Computed values

GaTiSi in Cmcm, +2.4% biaxial strain in the (001) plane by PBEsol => lowest optical phonon at the zone centre (negative if imaginary) 100.8 cm⁻¹
HgCdMg2Se4 in Pm, +1% biaxial strain in the (100) plane by r2SCAN => lowest optical phonon at the zone centre (negative if imaginary) 20.90 cm⁻¹
ZnNb2C in P63/mmc, +2% biaxial strain in the (10-10) plane, other dimensions held by PET-OMat-S (machine-learned potential) => lowest optical phonon at the zone centre (negative if imaginary) 52.94 cm⁻¹
smithsonite (zinc carbonate), at 1.5 GPa by r2SCAN => lowest optical phonon at the zone centre (negative if imaginary) 154.8 cm⁻¹, mean lattice thermal conductivity at 300 K 6.139 W/(m K), lattice thermal conductivity across the c axis at 300 K 5.990 W/(m K), lattice thermal conductivity along the c axis at 300 K 6.437 W/(m K), mean lattice thermal conductivity at 300 K with a single isotope of each element 6.244 W/(m K); vs measured: ZnCO3 (R-3c) at ambient pressure: thermal conductivity 3.43 W/(m K) (polycrystal, 97% dense, 308 K, steady state); ZnCO3 (smithsonite, R-3c) at ambient pressure: thermal conductivity 2.56 W/(m K) (298 K)
TiLa2MgO6 in C2/m by r2SCAN => lowest optical phonon at the zone centre (negative if imaginary) 83.73 cm⁻¹, mean electronic relative permittivity 4.851, long-wavelength refractive index (mean over directions) 2.202
As5P3 in P3m1, +1% uniaxial strain along [11-20] by r²SCAN+D3(BJ) => lowest optical phonon at the zone centre (negative if imaginary) 82.19 cm⁻¹
ScHfAu4 in P4/mmm by PET-MAD-S 1.6 (machine-learned potential) => lowest optical phonon at the zone centre (negative if imaginary) 54.96 cm⁻¹
alpha-arsenic telluride in C2/m, +2% biaxial strain in the (001) plane by HSE06+D3 => lowest optical phonon at the zone centre (negative if imaginary) 38.25 cm⁻¹